Within DFT-HSE06, Cs2NaYCl6 (Fm-3m) is found to have a calculated smallest valence-to-conduction band separation at the same k-point of 6.56 eV, a calculated density of 3.07 g/cm3 and an energy above the lowest-energy combination of other phases of -21 meV per atom. FeO(OH)·H2O (P21) was studied in r2SCAN+U+rVV10, where its calculated smallest valence-to-conduction band separation at the same k-point equals 2.30 eV. ZnCs2Cl2F2 (Pnma) was studied in r2SCAN+rVV10, where its calculated smallest valence-to-conduction band separation at the same k-point equals 5.53 eV. Hg2TeSe (P3221) was studied in DFT-HSE06, where its calculated smallest valence-to-conduction band separation at the same k-point equals 1.08 eV. Within r2SCAN+rVV10, PrRbSe2 (R-3m) (remark: 4f levels left out) is found to have a calculated smallest valence-to-conduction band separation at the same k-point of 2.69 eV. Within DFT-r2SCAN, Ga2BaO4 (P6322) is found to have a calculated smallest valence-to-conduction band separation at the same k-point of 3.72 eV. Ni3Sr2Sb2O12 (C2/m) was studied in DFT-r2SCAN, where its calculated smallest valence-to-conduction band separation at the same k-point equals 0.66 eV. Within DFT-r2SCAN, SrLiAs (P-62m) is found to have a calculated smallest valence-to-conduction band separation at the same k-point of 1.68 eV. Within DFT-HSE06, BaPtF4 (I4/mcm) is found to have a calculated smallest valence-to-conduction band separation at the same k-point of 4.23 eV. Within r2SCAN+rVV10, K4RbCl5 (C2/m) is found to have a calculated smallest valence-to-conduction band separation at the same k-point of 5.14 eV. ZnPb2F6 (Imm2) was studied in DFT-HSE06, where its calculated smallest valence-to-conduction band separation at the same k-point equals 6.26 eV, its calculated density equals 7.40 g/cm3 and its energy above the lowest-energy combination of other phases equals 26 meV per atom. CrBiCl6 (P-31c) was studied in r2SCAN+rVV10, where its calculated smallest valence-to-conduction band separation at the same k-point equals 2.43 eV. Cs2KP7 (P1) was studied in DFT-r2SCAN, where its calculated smallest valence-to-conduction band separation at the same k-point equals 2.44 eV. Within DFT-r2SCAN, Be4BO8P (I-4) is found to have a calculated smallest valence-to-conduction band separation at the same k-point of 7.00 eV. Ag2YLuSe4 (Imma) was studied in DFT-HSE06, where its calculated smallest valence-to-conduction band separation at the same k-point equals 2.79 eV. Within r2SCAN+U, NiMnBO3F (Pna21) is found to have a calculated smallest valence-to-conduction band separation at the same k-point of 3.17 eV. MnSrTeO6 (P312) was studied in DFT-HSE06, where its calculated smallest valence-to-conduction band separation at the same k-point equals 4.37 eV. SiH3F (Pnma) was studied in r2SCAN+D4, where its calculated smallest valence-to-conduction band separation at the same k-point equals 6.09 eV. cubic perovskite PbRbF3 was studied in DFT-HSE06, where its calculated smallest valence-to-conduction band separation at the same k-point equals 3.87 eV. Within DFT-HSE06, NaV2HSe2 (C2/m) is found to have a calculated smallest valence-to-conduction band separation at the same k-point of 1.97 eV and a calculated density of 4.26 g/cm3. Within DFT-r2SCAN, Fe3Ba2NaO7 (R3) is found to have a calculated smallest valence-to-conduction band separation at the same k-point of 1.88 eV. AuYTe2 (C2/m) was studied in DFT-HSE06, where its calculated smallest valence-to-conduction band separation at the same k-point equals 2.04 eV. Sr2LuSbO6 (R-3) was studied in DFT-HSE06, where its calculated smallest valence-to-conduction band separation at the same k-point equals 5.78 eV and its calculated density equals 6.86 g/cm3. In the lab, Sr2LuSbO6 (cubic, Fm-3m) shows a density of 6.9 g/cm³. KClO4 (I41/a) was studied in DFT-HSE06, where its calculated smallest valence-to-conduction band separation at the same k-point equals 7.57 eV. When KClO4 (Pnma) is measured, the band gap is 6.0 eV (approximate value). Cs3AgPb4 (Pmmn) was studied in DFT-HSE06, where its calculated smallest valence-to-conduction band separation at the same k-point equals 1.24 eV. Within DFT-HSE06, K2CuAs (Cmcm) is found to have a calculated smallest valence-to-conduction band separation at the same k-point of 1.92 eV, a calculated density of 3.16 g/cm3 and an energy above the lowest-energy combination of other phases of -25 meV per atom. Within DFT-HSE06, PdRb2Se3S3 (Pm) is found to have a calculated smallest valence-to-conduction band separation at the same k-point of 1.88 eV. Within r2SCAN+rVV10, LiHSO4 (P21/c) is found to have a calculated smallest valence-to-conduction band separation at the same k-point of 6.91 eV. ScBa2AgO4 (P4/mmm) was studied in DFT-HSE06, where its calculated smallest valence-to-conduction band separation at the same k-point equals 3.31 eV. Within r2SCAN+rVV10, VMoO4F3 (Cmc21) is found to have a calculated smallest valence-to-conduction band separation at the same k-point of 2.29 eV. LaOBr (P4/nmm) was studied in DFT-HSE06, where its calculated smallest valence-to-conduction band separation at the same k-point equals 5.18 eV. Measurements on LaOBr (P4/nmm) find an optical gap of 5.35 eV (powder, diffuse reflectance edge). CoCuO3 (R32) was studied in r2SCANh, where its calculated smallest valence-to-conduction band separation at the same k-point equals 1.65 eV and its calculated density equals 6.39 g/cm3.